Simulation summary

Q: What does DFT-PBEsol give for Ga2SeTe2 (space group Imm2) (under 8 GPa) (remark: without LO-TO splitting)?
A: The highest-frequency Γ mode without LO–TO splitting is 283 cm-1.

Q: What does DFT (r2SCAN) give for Ba3As2 (space group P-3m1) (remark: without LO-TO splitting)?
A: The highest-frequency Γ mode without LO–TO splitting is 134 cm-1.

Task: estimate the hybrid DFT (HSE06) result for LaNb2Ru3 (space group P4/mmm) (biaxially strained by +2.4% in the (100) plane) (remark: without LO-TO splitting).
Answer: highest-frequency Γ mode without LO–TO splitting 281 cm-1

Q: What does EAM (force field) give for NiAl3 (space group Pmmm) (remark: doubtful: it relaxed to a cell whose proportions differ from the given one's by over 8%; without LO-TO splitting)?
A: The highest-frequency Γ mode without LO–TO splitting is 294 cm-1.

Task: estimate the SevenNet-l3i5 (machine-learned potential) result for YIn2AlN4 (space group Pm) (remark: without LO-TO splitting).
Answer: highest-frequency Γ mode without LO–TO splitting 667 cm-1

Task: estimate the DFT (r2SCAN) result for GaB2N3 (space group P3m1) (remark: without LO-TO splitting).
Answer: highest-frequency Γ mode without LO–TO splitting 1195 cm-1

Task: estimate the PBEsol+D3 result for K2AuH5 (space group I4mm) (remark: without LO-TO splitting).
Answer: highest-frequency Γ mode without LO–TO splitting 2023 cm-1

Task: estimate the DFT-PBEsol result for ordered AlP0.2As0.4Sb0.4 (space group R3m) (remark: without LO-TO splitting).
Answer: highest-frequency Γ mode without LO–TO splitting 420 cm-1

Task: estimate the MACE-MPA-0 (machine-learned potential) result for Nb6AlBi (space group Pm-3) (remark: without LO-TO splitting).
Answer: highest-frequency Γ mode without LO–TO splitting 202 cm-1

Q: What does DFT-PBEsol give for ilmenite-type LiNbO3 (space group R-3) (+4.5% shear strain between [1-100] and [11-20]) (remark: without LO-TO splitting)?
A: The highest-frequency Γ mode without LO–TO splitting is 775 cm-1.
Measurements on unstrained LiNbO3 (R-3) find a highest zone-centre phonon of 738 cm⁻¹ (powder, Raman scattering).

Task: estimate the rVV10 result for VSn2S2Se4 (space group P3m1) (with the lattice vectors of TaSn2S2Se4) (remark: without LO-TO splitting).
Answer: highest-frequency Γ mode without LO–TO splitting 306 cm-1

Q: What does PET-MAD-S 1.6 (machine-learned potential) give for V3Cu2 (space group I4/mmm) (at 9 GPa) (remark: without LO-TO splitting)?
A: The highest-frequency Γ mode without LO–TO splitting is 336 cm-1.

Q: What does DFT (r2SCAN) give for RuPtCoNi5 (space group P4/mmm) (remark: without LO-TO splitting)?
A: The highest-frequency Γ mode without LO–TO splitting is 255 cm-1.

Q: What does DFT-PBEsol give for ordered Ga0.75Al0.25Sb0.75As0.25 (space group Pm) (remark: without LO-TO splitting)?
A: The highest-frequency Γ mode without LO–TO splitting is 330 cm-1.

Task: estimate the DFT (r2SCAN) result for tetragonal perovskite KNbO3 (remark: without LO-TO splitting).
Answer: highest-frequency Γ mode without LO–TO splitting 619 cm-1
When KNbO3 (orthorhombic perovskite, Amm2) is measured, the highest zone-centre phonon is 602 cm⁻¹ (ceramic, 300 K, Raman scattering).

Q: What does AM05 give for CoNi2Ga3 (space group P4/mmm) (remark: without LO-TO splitting)?
A: The highest-frequency Γ mode without LO–TO splitting is 242 cm-1.

Q: What does HSE06+D3(BJ) give for BiSbAlS4Cl (space group Cm) (with the lattice vectors of BiSbAlS4Br) (remark: without LO-TO splitting)?
A: The highest-frequency Γ mode without LO–TO splitting is 369 cm-1.

Q: What does DFT (LDA) give for AlB2 (space group P6/mmm) (remark: without LO-TO splitting)?
A: The highest-frequency Γ mode without LO–TO splitting is 1003 cm-1.
Experiment gives it a highest zone-centre phonon of 980 cm⁻¹ (hexagonal AlB2-type, Raman scattering).

Q: What does GFN1-xTB (tight binding) give for VTi3C4 (space group Cmmm) (remark: without LO-TO splitting)?
A: The highest-frequency Γ mode without LO–TO splitting is 620 cm-1.

Task: estimate the r²SCAN+D3(BJ)-ATM result for Ba2AlTaO6 (space group Fm-3m) (under 8 GPa) (remark: without LO-TO splitting).
Answer: highest-frequency Γ mode without LO–TO splitting 832 cm-1

Q: What does DFT (r2SCAN) give for In3Ga2B2P7 (space group R3m) (remark: without LO-TO splitting)?
A: The highest-frequency Γ mode without LO–TO splitting is 722 cm-1.

Q: What does DFT (r2SCAN) give for TiAg (space group Pmma) (under biaxial strain of +2.4% in the (010) plane, other dimensions fixed) (remark: without LO-TO splitting)?
A: The highest-frequency Γ mode without LO–TO splitting is 194 cm-1.

Task: estimate the DFT (LDA) result for Ba2ZnSeO6 (space group Fm-3m) (remark: without LO-TO splitting).
Answer: highest-frequency Γ mode without LO–TO splitting 635 cm-1

Q: What does DFT (r2SCAN) give for NaLaS2 (space group R-3m) (remark: without LO-TO splitting)?
A: The highest-frequency Γ mode without LO–TO splitting is 248 cm-1.